Calculated properties

Pb$_3$HfTi$_2$O$_9$ (space group Cm) | DFT (r2SCAN) | incompressibility 98 GPa
β-thallium | vdW-DF-cx | incompressibility 36 GPa; vs observed: Tl (P63/mmc): bulk modulus = 35.9 GPa (300 K)
RbPbI$_2$Br (space group P4/mmm) | DFT-PBEsol | incompressibility 19 GPa
Cs$_2$ZrWCl$_6$ (space group P$\bar{3}$m1) | PET-MAD-S 1.6 (machine-learned potential) | incompressibility 24 GPa
Cd2SeTe (space group R3m) | DFT-PBEsol | incompressibility 46 GPa
TiTaNbCo9 (space group Amm2) | PET-OMat-S (machine-learned potential) | incompressibility 212 GPa
Cd$_5$HgS$_2$Se$_4$ (space group P3m1) | PET-OMat-S (machine-learned potential) | incompressibility 46 GPa
rock-salt NbC (space group Fm-3m) | revPBE | incompressibility 298 GPa; vs observed: bulk modulus = 320 GPa (298 K, isothermal)
zinc blende cadmium sulfide | PET-OMAD-S (machine-learned potential) | incompressibility 60 GPa; vs observed: CdS (wurtzite, P63mc): bulk modulus = 62 GPa (298 K)
wurtzite HgTe (space group P63mc) | PBE+D3 | incompressibility 39 GPa; vs observed: HgTe (zincblende, F-43m): bulk modulus = 43 GPa
Mn$_5$NiSnGe (space group Amm2) | MACE-MPA-0 (machine-learned potential) | incompressibility 77 GPa
cubic potassium hexabromostannate (space group Fm$\bar{3}$m) | DFT-PBEsol | incompressibility 14 GPa; vs observed: K2SnBr6 (phase not stated): bulk modulus = 12.5 GPa
MgPb$_3$ (space group Pm$\bar{3}$m) | TPSS | incompressibility 44 GPa
InBNP (space group P$\bar{6}$m2) | PET-OMAD-S+D3(BJ) (machine-learned potential) | incompressibility 85 GPa
Hf$_3$ZrN$_4$ (space group Cmmm), on the lattice of Hf3TiN4 | DFT-PBEsol | incompressibility 345 GPa
RbW$_2$O$_6$ (space group Fm$\bar{3}$m) | PET-OMAD-S (machine-learned potential) | incompressibility 222 GPa
LiSbS$_3$ (space group R3c) | PET-OMAD-S (machine-learned potential) | incompressibility 49 GPa
FeSi-type RuGe | MACE-MPA-0 (machine-learned potential) | incompressibility 174 GPa
B$_2$NP (space group R3m) | DFT-PBE | incompressibility 213 GPa
InGaAsBi (space group Pmm2) | PET-OMAD-S (machine-learned potential) | incompressibility 45 GPa
ScF$_3$ (scandium fluoride) (space group Pm$\bar{3}$m) | PET-OMAD-S (machine-learned potential) | incompressibility 93 GPa; vs observed: bulk modulus = 61 GPa (290 K, neutron powder diffraction)
PtPdSi$_2$ (space group Pmn2$_1$) | MACE-MPA-0 (machine-learned potential) | incompressibility 166 GPa
Co (space group Fm-3m) | DFT-PBEsol | incompressibility 242 GPa; vs observed: bulk modulus = 187 GPa (fcc)
HfW$_2$Mo$_3$N$_6$ (space group P$\bar{3}$m1) | PET-OMAD-S (machine-learned potential) | incompressibility 335 GPa
La$_2$FeBiO$_6$ (space group R$\bar{3}$) | DFT-PBE (remark: not the ground state) | incompressibility 103 GPa
L12 Pd$_3$Fe (space group Pm$\bar{3}$m) | MACE-MPA-0 (machine-learned potential) | incompressibility 171 GPa; vs observed: bulk modulus = 183 GPa (atomically ordered cubic (Cu3Au type), high-pressure powder neutron diffraction)
Cd₃SSeTe (space group P3m1, No. 156) | DFT-PBEsol | incompressibility 50 GPa
CdHgSe$_2$ (space group P$\bar{4}$m2) | DFT-PBEsol | incompressibility 52 GPa
Li2PBiO6 (space group R3) | PET-OMAD-S+D3(BJ) (machine-learned potential) | incompressibility 84 GPa
Mg$_7$ZnSe$_6$Te$_2$ (space group Amm2) | PET-OMat-S (machine-learned potential) | incompressibility 42 GPa
Si$_3$C$_2$Ge (space group P3m1) | GFN1-xTB (tight binding) (remark: doubtful: it relaxed to a cell whose proportions differ from the given one's by over 8%) | incompressibility 134 GPa
NiTiF$_6$ (space group Fm$\bar{3}$m), on the lattice of NiZrF6 | PBE+U | incompressibility 46 GPa